DFT results

Na$_2$CaSe$_2$ [P$\bar{3}$m1] by r2SCAN+rVV10 -> formation energy -1.6 eV per atom
NiAuAl3 [P3m1] by r²SCAN -> formation energy -0.5 eV per atom
Si$_2$(NH$_3$)NH$_3$Cl$_{10}$ [P1] by r2SCAN+D4 -> formation energy -0.9 eV per atom
MgMnGa [Imma] by r²SCAN -> formation energy -0.2 eV per atom
MnZrV$_2$O$_8$ [I$\bar{4}$m2] by r2SCAN+U -> formation energy -2.7 eV per atom
Ni3Ga7 [Im-3m] by r²SCAN -> formation energy -0.3 eV per atom
AgSiAsTe [I2$_1$2$_1$2$_1$] by r2SCAN+rVV10 -> formation energy 0.0 eV per atom
Sr3MnTa2O9 [P-3m1] by r2SCAN+U+rVV10 -> formation energy -3.2 eV per atom
CsAgBr$_3$ [I4/mcm] by r²SCAN -> formation energy -1.1 eV per atom
CoGa$_3$ [P4$_2$/mnm] by PBE -> formation energy -0.3 eV per atom [measured: formation enthalpy = -117.6 kJ/mol (powder, 298 K, direct synthesis calorimetry)]
ThGeTe [P4/nmm] by r2SCAN+rVV10 -> formation energy -1.1 eV per atom
BaLaCuO$_4$ [I4mm], NM calculation by r²SCAN -> formation energy -2.4 eV per atom
Lu$_3$Os$_4$Ge$_2$ [P$\bar{6}$2m] by r²SCAN -> formation energy -0.5 eV per atom
GdB$_{12}$ (gadolinium dodecaboride) [Fm$\bar{3}$m] by PBE -> formation energy -0.2 eV per atom
LiZnGe [P-6m2] by r²SCAN -> formation energy -0.3 eV per atom
RbF·H$_2$O [Cmce] by r2SCAN+rVV10 -> formation energy -1.8 eV per atom
GeSbAs$_2$Te [P1] by vdW-DF3-opt2 -> formation energy 0.0 eV per atom
KCu$_3$Si$_4$O$_{12}$ [C2/m] by r²SCAN -> formation energy -2.2 eV per atom
LiVF$_4$ [I4$_1$md] by r2SCAN+rVV10 -> formation energy -3.3 eV per atom
PmSI [Pmmn] by rev-vdW-DF2 -> formation energy -1.8 eV per atom
CsAs$_4$O$_6$F [Pm] by rev-vdW-DF2 -> formation energy -1.4 eV per atom
CaCu [P2$_1$/m] by r²SCAN -> formation energy -0.1 eV per atom
KNaO [Cmcm] by r2SCAN+rVV10 -> formation energy -1.1 eV per atom
SrCd$_2$As$_2$ [P$\bar{3}$m1] by r²SCAN -> formation energy -0.8 eV per atom